First-principles data

KLaO6Ta2 [#123] by DFT (PBE) → density of states within about 0.2 eV of the Fermi level 0.293 states/eV per atom
Cu2TlS2 [I4/mmm] by DFT-LDA → density of states within about 0.2 eV of the Fermi level 0.507 states/eV per atom
FeNi [#59], -2% equibiaxial strain in (001) by DFT (PBEsol) → density of states within about 0.2 eV of the Fermi level 0.887 states/eV per atom, mean Fermi velocity 2.803 10⁵ m/s, spin polarisation near the Fermi level -39.13 %, largest spin moment on one atom 2.456 μB, mean in-plane stress, positive in tension -7.338 GPa [observed: unstrained FeNi (alloy, Fm-3m): ordered moment 2.6 μB (for Fe, neutron diffuse scattering)]
CsTiICl2 [P4/mmm], -2.25% uniaxial strain along [100] by LDA (VWN) → density of states within about 0.2 eV of the Fermi level 0.815 states/eV per atom, spin polarisation near the Fermi level 98.78 %, largest spin moment on one atom 1.521 μB
RuCo8Ni [P3m1] by WC → density of states within about 0.2 eV of the Fermi level 0.963 states/eV per atom, spin polarisation near the Fermi level -44.17 %, largest spin moment on one atom 1.706 μB
NbPtSe4 [#10], using the NbPtS4 cell parameters by DFT (PBE) → density of states within about 0.2 eV of the Fermi level 0.693 states/eV per atom
CuTi [#123] by DFT (PBE) (remark: doubtful) → density of states within about 0.2 eV of the Fermi level 0.771 states/eV per atom, spin polarisation near the Fermi level -6.06 %
CuNi2Sn [#38], +2.25% shear deformation between [010] and [001] by DFT (PBE) → density of states within about 0.2 eV of the Fermi level 0.629 states/eV per atom, energy relative to the unstrained cell 0.954 meV/atom, shear stress 1.062 GPa
Ag2Ga [#189], +1% equibiaxial strain in (0001) by WC (remark: doubtful) → density of states within about 0.2 eV of the Fermi level 0.297 states/eV per atom
Al2As4InSc [#123] by RPBE → density of states within about 0.2 eV of the Fermi level 0.313 states/eV per atom
Ge2Na6Zn [#12] by r2SCAN+rVV10 → density of states within about 0.2 eV of the Fermi level 0.045 states/eV per atom
bismuth oxytelluride [#139] by DFT-LDA → density of states within about 0.2 eV of the Fermi level 0.047 states/eV per atom
barium peroxide [#225] by DFT (PBE) → density of states within about 0.2 eV of the Fermi level 3.139 states/eV per atom, mean Fermi velocity 1.100 10⁵ m/s, energy relative to the I4/mmm structure 813.2 meV/atom
AuMn2NiSb2 [#160], external pressure of 8 GPa by DFT (PBEsol) → density of states within about 0.2 eV of the Fermi level 0.351 states/eV per atom, spin polarisation near the Fermi level 0.56 %, largest spin moment on one atom 3.743 μB
Al2CCo6 [#123] by r2SCAN meta-GGA → density of states within about 0.2 eV of the Fermi level 0.614 states/eV per atom, spin polarisation near the Fermi level -14.36 %, largest spin moment on one atom 1.595 μB
Al4Ni3Rh [#123] by optB88-vdW → density of states within about 0.2 eV of the Fermi level 0.350 states/eV per atom
ReSeTe [#186], using the WSeTe cell parameters by DFT (PBE) → density of states within about 0.2 eV of the Fermi level 0.947 states/eV per atom
vanadium(III) chloride [#148], external pressure of 2 GPa by PBE+D3(BJ) → density of states within about 0.2 eV of the Fermi level 0.845 states/eV per atom, spin polarisation near the Fermi level 100 %, largest spin moment on one atom 1.830 μB
SSeTi, freestanding sheet by WC → density of states within about 0.2 eV of the Fermi level 0.254 states/eV per atom
B2 RuTa [#221] by AM05 → density of states within about 0.2 eV of the Fermi level 1.522 states/eV per atom, mean Fermi velocity 3.506 10⁵ m/s
IrSn4 [#68] by r2SCAN meta-GGA (remark: doubtful) → density of states within about 0.2 eV of the Fermi level 0.375 states/eV per atom
In2Zn [#140], [001] axis strained by +2.4%, remaining dimensions unchanged by AM05 → density of states within about 0.2 eV of the Fermi level 0.362 states/eV per atom
CsCl-type RuSi by MS2 (remark: doubtful) → density of states within about 0.2 eV of the Fermi level 0.113 states/eV per atom
rock-salt aluminium phosphide by r2SCAN meta-GGA → density of states within about 0.2 eV of the Fermi level 0.286 states/eV per atom, mean Fermi velocity 6.335 10⁵ m/s, energy relative to the wurtzite structure 363.3 meV/atom
C5MoTa4 [#166] by r2SCAN meta-GGA → density of states within about 0.2 eV of the Fermi level 0.350 states/eV per atom
delta-titanium mononitride by DFT (PBE) → density of states within about 0.2 eV of the Fermi level 0.424 states/eV per atom, mean Fermi velocity 7.038 10⁵ m/s
NPSr2Tl2 [#47], external pressure of 2 GPa by DFT (PBE) → density of states within about 0.2 eV of the Fermi level 0.460 states/eV per atom
Ni3Sn2Bi2 [Cm] by RPBE → density of states within about 0.2 eV of the Fermi level 0.433 states/eV per atom
cobalt aluminide [#166], +2% (0001) biaxial strain, out-of-plane dimension fixed by LAK → density of states within about 0.2 eV of the Fermi level 0.486 states/eV per atom, mean Fermi velocity 4.644 10⁵ m/s, spin polarisation near the Fermi level -45.16 %, largest spin moment on one atom 1.611 μB
SiV [#65] by DFT (PBEsol) → density of states within about 0.2 eV of the Fermi level 0.712 states/eV per atom
C5Ta2TiW2 [#44] by r2SCAN meta-GGA → density of states within about 0.2 eV of the Fermi level 0.395 states/eV per atom
Ba2O6TaTi [#123] by SCAN → density of states within about 0.2 eV of the Fermi level 0.225 states/eV per atom, spin polarisation near the Fermi level 34.47 %